DFT results

crystal & symmetry & case & theory & remark & total magnetic moment per atom [μ_B/atom] & measured \\
\hline
orthorhombic VCuLiO$_4$ & - & -4.5% biaxial strain in the (010) plane & DFT-PBE & - & 0.14 & unstrained VCuLiO4 (Imma): saturation moment per atom 0.1643 μB (single crystal, in a saturating field, along c, 1.3 K, pulsed-field magnetisation) \\
PtNi$_2$Fe & Pmmm, #47 & - & DFT (r2SCAN) & - & 1.22 & - \\
Fe6GaSn & P4/mmm & - & DFT-PBEsol & - & 1.68 & - \\
V$_2$NiPb$_2$O$_8$ & P2$_1$/m, #11 & - & PBE+U & - & 0.00 & - \\
FeNi$_3$ & R-3m, #166 & -1.5% biaxial strain in the (0001) plane & PW91 & - & 1.09 & unstrained FeNi3 (Cu3Au type, Pm-3m): saturation moment per atom 1.2 μB (0 K, ordered state) \\
TiVO4 & Pmc21 & - & DFT-PBE & - & 0.17 & - \\
Ni3As4O14 & P-1 & - & DFT (r2SCAN) & - & 0.38 & - \\
MoK$_3$Br$_6$ & Fm-3m, #225 & - & LAK & - & 0.30 & - \\
V$_2$Sc$_2$GeSi & P4mm, #99 & +2% uniaxial strain along [100] & DFT-PBE & - & 0.13 & - \\
VZrN$_2$ & P4/mmm, #123 & - & DFT-PBE & - & 0.28 & - \\
CoMoS2Se2 & - & sheet, -1.5% uniaxial strain in its plane, at right angles to a shortest lattice vector & hybrid DFT (HSE06) & - & 0.17 & - \\
NiCoSi$_2$ & Pmm2, #25 & +4.5% shear strain between [001] and [010] & DFT-PBE & - & 0.08 & - \\
MnS & P63/mmc & on the lattice of MnSe & DFT (LDA) & - & 0.00 & - \\
CaNi5 & P6/mmm & - & DFT-PBE & - & 0.34 & - \\
MnAuP & P-62m, #189 & - & DFT (r2SCAN) & - & 1.43 & - \\
PdCo & R-3m & - & vdW-DF2 & - & 1.07 & PdCo (Fm-3m): saturation moment per atom 1.16 μB (extrapolated to 0 K and infinite field, magnetic induction) \\
low-temperature 4H-MnSrO$_3$ & - & - & AM05 & not the ground state & 0.60 & - \\
Ru2FeNi & C2/m & +2.4% biaxial strain in the (001) plane & PW91 & - & 0.61 & - \\
AlFeSc$_2$O$_6$ & Fm-3m, #225 & - & DFT-PBE & - & 0.10 & - \\
SbVSe$_4$ & - & nanosheet, -0.8% uniaxial strain in its plane, at right angles to a shortest lattice vector & DFT (LDA) & - & 0.00 & - \\
CoRh & P3m1, #156 & +2.4% biaxial strain in the (0001) plane, other dimensions held & DFT-PBE & - & 0.93 & - \\
cubic FeBaO$_3$ & Pm-3m, #221 & - & HSEsol & - & 0.80 & saturation moment per atom 0.7 μB (cubic perovskite, powder, in a saturating field, magnetisation) \\
hexagonal Gd$_2$O$_3$ & P-3m1, #164 & +2.4% uniaxial strain along [0001] & DFT-PBE & - & 2.80 & - \\
Al$_2$PtCo & P4/mmm, #123 & - & DFT-PBEsol & - & 0.18 & - \\
MnRbCsF$_6$ & F-43m, #216 & - & DFT (r2SCAN) & - & 0.33 & - \\
CuMg$_2$O$_3$ & Immm, #71 & -0.8% uniaxial strain along [010] & DFT-PBE & - & 0.15 & - \\
MnTe & Cmcm, #63 & +4.5% biaxial strain in the (001) plane & rVV10 & - & 0.00 & - \\
CrSe2 & P-3m1 & +1.5% biaxial strain in the (0001) plane & DFT (r2SCAN) & - & 0.77 & - \\
VPtTe4 & P2/m & at 4 GPa & DFT-PBE & - & 0.28 & - \\
β-Cu$_2$P$_2$O$_7$ & C2/m, #12 & - & vdW-DF & - & 0.00 & - \\
TiCoK$_2$O$_4$ & Pmm2, #25 & at 8 GPa & DFT-PBEsol & doubtful & 0.03 & - \\
Ni$_4$Li$_3$SbO$_8$ & C2/m, #12 & - & PBE+U & - & 0.00 & - \\